Calculated properties

1. lithium germanide (Li8Ge) (I4/mmm, No. 139): DFT (LDA) formation energy -0.17 eV atom⁻¹
2. Ca3Au2AgTl3 (P-62m): DFT (r2SCAN) formation energy -0.55 eV atom⁻¹
3. Sn5Se4Te (Immm, No. 71): DFT (r2SCAN) formation energy -0.37 eV atom⁻¹
4. SnGeSi4 (Cm, No. 8): PET-OMAD-S (machine-learned potential) formation energy 0.06 eV atom⁻¹
5. intermetallic Ti2Pt3 (Cmcm, No. 63): BEEF-vdW (remark: doubtful: it includes the strain energy of another functional's geometry) formation energy -0.87 eV atom⁻¹
6. Pb2Sn4CdHgTe8 (Fmmm, No. 69): DFT (r2SCAN) formation energy -0.31 eV atom⁻¹
7. Hf2ZrSnTe6S2 (P2/m): r2SCAN+rVV10 formation energy -0.97 eV atom⁻¹
8. tantalum molybdenum chromium carbide (TaMoCr2C2) (Pm, No. 6): DFT (r2SCAN) formation energy -0.15 eV atom⁻¹
9. zirconium titanium silicide (ZrTiSi) (I4/mmm, No. 139): DFT (r2SCAN) formation energy -0.81 eV atom⁻¹
10. intermetallic Mn2CoAl (F-43m, No. 216): MACE-MPA-0 (machine-learned potential) formation energy -0.25 eV atom⁻¹
11. indium niobium sulfide (InNbS3) (P21/m, No. 11): r2SCAN+rVV10 (remark: doubtful: it includes the strain energy of another functional's geometry) formation energy -0.89 eV atom⁻¹
12. molybdenum manganese indium carbide (Mo3MnIn2C2) (P3m1, No. 156): RPA@PBEsol (remark: doubtful: it includes the strain energy of another functional's geometry) formation energy -0.04 eV atom⁻¹
13. barium calcium iridium oxide (Ba3CaIr2O8) (P-3m1, No. 164): hybrid DFT (HSE06) (remark: doubtful: it includes the strain energy of another functional's geometry) formation energy -1.76 eV atom⁻¹
14. Ba2GaO3Br (P4/nmm, No. 129): MS1 formation energy -2.44 eV atom⁻¹
15. intermetallic Co2Pt3Ni3 (Cm, No. 8): DFT (r2SCAN) formation energy -0.03 eV atom⁻¹
16. Sr2CaB2Se6 (C2/m): PET-OMat-S (machine-learned potential) formation energy -1.07 eV atom⁻¹
17. IrNi6Cu5 (Immm): DFT (r2SCAN) (remark: doubtful) formation energy 0.07 eV atom⁻¹
18. intermetallic PrPd2In (Fm-3m, No. 225): OFR2 formation energy -0.70 eV atom⁻¹
19. rubidium hafnium bromide (RbHfBr3) (P63/mmc, No. 194): DFT-PBEsol formation energy -1.40 eV atom⁻¹
20. intermetallic Be4FePb (F-43m, No. 216): LAK formation energy 0.59 eV atom⁻¹
21. zinc cadmium tin oxide (Zn5CdSnO8) (Immm, No. 71): hybrid DFT (HSE06) formation energy -1.38 eV atom⁻¹
22. SrB2S4 (I4/m, No. 87): hybrid DFT (HSE06) formation energy -0.99 eV atom⁻¹
23. vanadium gallium oxide (V7Ga2O6) (C2/m, No. 12): hybrid DFT (HSE06) (remark: doubtful: it includes the strain energy of another functional's geometry) formation energy -1.60 eV atom⁻¹
24. intermetallic Mg3LiHg2 (P4/mmm, No. 123): OFR2 formation energy -0.20 eV atom⁻¹
25. Cu5SnGe (P4/mmm): DFT (r2SCAN) formation energy 0.07 eV atom⁻¹
26. intermetallic Pd2AgCu3 (I4/mmm, No. 139): AM05 (remark: doubtful: it includes the strain energy of another functional's geometry) formation energy -0.07 eV atom⁻¹
27. NbCrP (P-62m): TM (remark: doubtful: it includes the strain energy of another functional's geometry) formation energy -0.82 eV atom⁻¹
28. CoSnBr6 (R-3): DFT-PBEsol formation energy -0.59 eV atom⁻¹
29. erbium lead boride (Er3PbB) (Pm-3m, No. 221): DFT (r2SCAN) formation energy -0.75 eV atom⁻¹
30. Hf4InSn (Cmmm): DFT-PBEsol formation energy -0.27 eV atom⁻¹
31. magnesium hafnium nitride (MgHf3N) (Pm-3m, No. 221): TPSS formation energy -0.69 eV atom⁻¹
32. CsO4Cl (P42/nmc, No. 137): r2SCAN+D4 (remark: doubtful: it includes the strain energy of another functional's geometry) formation energy -0.79 eV atom⁻¹ [measured: CsO4Cl (Pnma): formation enthalpy = -443.1 kJ/mol (298.15 K, evaluated thermochemical table)]